DFT results

We ran HSE03 on a neutral silicon vacancy (next to 4 Si, 2 Ta and 2 Ti) in ordered Zr$_{0.5}$Ti$_{0.5}$TaSi$_{4}$ (#38) (36-site supercell) and found that its mean density of states in a window of roughly ±0.4 eV centred on E$_{F}$ is 0.299 states/eV per atom.

We ran r2SCAN on a neutral niobium-on-gallium antisite defect in ordered Nb$_{3}$Al$_{0.5}$Ga$_{0.5}$ (#200) (32-site supercell) and found that its mean density of states in a window of roughly ±0.4 eV centred on E$_{F}$ is 1.072 states/eV per atom.

We ran optB88-vdW on a neutral lanthanum-on-magnesium antisite defect in Al$_{2}$LaMgPt$_{4}$ (#166) (32-site supercell) and found that its mean density of states in a window of roughly ±0.4 eV centred on E$_{F}$ is 0.413 states/eV per atom.

When a neutral selenium vacancy (6-fold site) in CaSe$_{8}$Y$_{6}$ (#225) (60-site supercell) is calculated with HSE06 (remark: doubtful), the mean density of states in a window of roughly ±0.4 eV centred on E$_{F}$ is 0.317 states/eV per atom.

We ran optB88-vdW on Mo$_{6}$Se$_{8}$Sr (#148) and found that its mean density of states in a window of roughly ±0.4 eV centred on E$_{F}$ is 0.402 states/eV per atom.

When CoNi$_{3}$Zr$_{4}$ (#25) is calculated with SOGGA, the mean density of states in a window of roughly ±0.4 eV centred on E$_{F}$ is 0.805 states/eV per atom.

When a neutral aluminum vacancy (site 4 of 4) in Al$_{7}$Ni$_{5}$Rh$_{2}$ (#10) (28-site supercell) is calculated with HSE06, the mean density of states in a window of roughly ±0.4 eV centred on E$_{F}$ is 0.325 states/eV per atom.

We ran r2SCAN on Pb substituting for Sb in Sc6SbS4 (P21/m) (1 in 4) and found that its mean density of states in a window of roughly ±0.4 eV centred on E$_{F}$ is 0.579 states/eV per atom.

We ran r2SCAN on Ag$_{10}$AlAu$_{2}$Sn$_{3}$ (#99) (mid pair) (remark: doubtful) and found that its mean density of states in a window of roughly ±0.4 eV centred on E$_{F}$ is 0.268 states/eV per atom.

We ran r2SCAN on Pd$_{7}$SeTe$_{8}$ (#8) (distant dopant pair) and found that its mean density of states in a window of roughly ±0.4 eV centred on E$_{F}$ is 0.538 states/eV per atom.

We ran HSE03 on a neutral Ga vacancy in Mg3Ga (Pmmn) (32-atom cell) and found that its mean density of states in a window of roughly ±0.4 eV centred on E$_{F}$ is 0.344 states/eV per atom.

We ran TASK on a manganese-for-indium substitution (site 1 of 2) in InSb (indium antimonide) (#63) (doped with 16.7% manganese) and found that its mean density of states in a window of roughly ±0.4 eV centred on E$_{F}$ is 0.310 states/eV per atom, its spin polarization around the Fermi energy is 6.13 %, its total spin moment m$_{s}$ of the cell is 4.852 Bohr magnetons and its largest local magnetic moment (spin contribution) is 4.554 Bohr magnetons.

When inverse trirutile O$_{6}$V$_{2}$W is calculated with PBEsol, the mean density of states in a window of roughly ±0.4 eV centred on E$_{F}$ is 0.564 states/eV per atom, the spin polarization around the Fermi energy is 46.05 % and the largest local magnetic moment (spin contribution) is 1.285 Bohr magnetons. In experiments on it, the ordered moment is 0.9 μB (for V, neutron powder diffraction).

We ran LDA on Cs$_{5}$Hg$_{19}$ (#87) and found that its mean density of states in a window of roughly ±0.4 eV centred on E$_{F}$ is 0.428 states/eV per atom.

We ran rVV10 on an antimony-for-tin substitution (site 2 of 2) in ordered Sn$_{0.8}$Ge$_{0.2}$Se$_{2}$ (#164) (substitution level 1/12) and found that its mean density of states in a window of roughly ±0.4 eV centred on E$_{F}$ is 0.304 states/eV per atom.

When AlCoGaHfIr$_{2}$Ti$_{2}$ (#24) is calculated with PBEsol, the mean density of states in a window of roughly ±0.4 eV centred on E$_{F}$ is 0.751 states/eV per atom and the formation energy referenced to the P$\bar{4}$m2 phases of Ti$_{2}$HfIr$_{2}$CoAl$_{2}$ and Ti$_{2}$HfIr$_{2}$CoGa$_{2}$ is 2.800 meV/atom.